formula  space group  system  measured  theory  mean atomic volume [Å^3/atom]
Ca4Pd  Pm-3m  -  -  PET-OMat-S (machine-learned potential)  37
Pt3Se4Te2  P3m1  at 2 GPa  -  r2SCAN+D3(BJ)  21
Cs2HfCl4Br2  C2/m  +1% biaxial strain in the (100) plane  -  DFT (r2SCAN)  34
BrF5  Cmc21  at 4.5 GPa  -  r2SCAN+D3(BJ)-ATM  12
NbMoSeTe3  P3m1  +1.5% biaxial strain in the (0001) plane  -  r2SCAN+rVV10  26
fcc aluminium  -  -  volume = 16.41 Å³/atom (diffraction)  DFT (PBEsol)  16
Sc2AgSn  Fm-3m  -  -  hybrid DFT (HSE06)  21
Ta3Ge2Si4  C222  -  -  DFT (PBEsol)  15
Zr2VN3  Immm  -  -  r2SCAN-L  11
Rh3Ir  Pm-3m  -1.5% uniaxial strain along [001]  -  DFT (PBEsol)  14
Bi2Te5  Fdd2  -  -  PET-OMat-S (machine-learned potential)  39
TiTaNbRu3  P3m1  -  -  optB86b-vdW  15
Sn4RuP4  P1  -  -  DFT (r2SCAN)  22
Ta2NiPdAl2  C2/m  -  -  hybrid DFT (HSE06)  15
PtZnSi  P4/nmm  -  -  optB86b-vdW  17
FeAl  Imma  +2% biaxial strain in the (001) plane  unstrained FeAl (Pm-3m): volume = 12.32 Å³/atom (diffraction)  PET-OMat-S (machine-learned potential)  13